Computed values

DFT (LDA) run on Mn2AsBr (P3m1), at 4 GPa finished: electronic DOS g(EF) = 0.821 states/eV per atom, mean Fermi velocity ⟨vF⟩ = 1.557 10⁵ m/s, max. atomic spin moment ms = 3.046 μB
PW91 run on cubic HfO2 (Fm-3m) finished: calculated band-gap energy = 3.8 eV; vs measured: HfO2 (monoclinic, P21/c): band gap = 5.8 eV
optB88-vdW run on rhombohedral AsBrZn₂ (R3m) (remark: doubtful) finished: C44 = 7.90 GPa, Poisson's ratio (Hill) = 0.381, polycrystalline longitudinal sound velocity = 3.317 km s⁻¹, polycrystalline shear wave velocity = 1.456 km s⁻¹, elastic Debye temperature θD = 164.7 K
PET-OMat-S (machine-learned potential) run on trigonal intermetallic NiZnSn₂ (P-3m1) finished: average volume per atom = 20 A^3/atom
DFT (PBE) run on tetragonal yttrium scandium indium nitride YScInN₃ (I4mm), under biaxial strain of +1.5% in the (110) plane finished: lattice parameter along the a axis = 3.352 angstrom, cell parameter along the c axis = 14.38 angstrom, mass per unit volume = 5.975 g/cm3, mean nearest-neighbour distance = 2.281 angstrom, shortest Sc–neighbor distance in the first coordination shell = 2.221 angstrom, d_max from Sc to its first coordination shell = 2.400 angstrom
revPBE run on cubic molybdenum cobalt silicide MoCoSi (F-43m) finished: density of states within about 0.2 eV of the Fermi energy = 1.232 states/eV per atom, mean Fermi velocity ⟨vF⟩ = 1.908 10⁵ m/s, max. atomic spin moment ms = 0.463 μB
DFT (PBEsol) run on trigonal Al₃As₂In₃N₄ (P3m1), under biaxial strain of +0.75% in the (0001) plane finished: density of states within about 0.4 eV of the Fermi energy = 0.069 states/eV per atom, E(ε) − E(0) = 1.024 meV/atom, avg. in-plane stress (+ = tension) = 1.359 GPa
DFT (PBEsol) run on GaAlO3, sheet finished: lattice parameter along the a axis = 2.973 angstrom, mean nearest-neighbour distance = 1.823 angstrom, vertical distance between the top and bottom atoms = 4.429 angstrom
PBE+D3(BJ) run on cubic Se (Pm-3m) (remark: doubtful) finished: density of states within about 0.2 eV of the Fermi energy = 0.478 states/eV per atom, mean Fermi velocity ⟨vF⟩ = 16.36 10⁵ m/s
r2SCAN+rVV10 run on orthorhombic I₂OTeV₂ (Pmm2) finished: ΔHf = -1.0 eV/atom
DFT (r2SCAN) run on orthorhombic cesium silver manganese oxide CsAgMnO₃ (Cmcm) finished: net magnetization = 0.5 Bohr magnetons per atom
revTPSS run on wurtzite InP (P6₃mc) finished: calculated Eg (direct) = 0.739 eV; vs measured: InP (P63mc): band gap = 1.42 eV (nanostructure, 300 K, photoluminescence)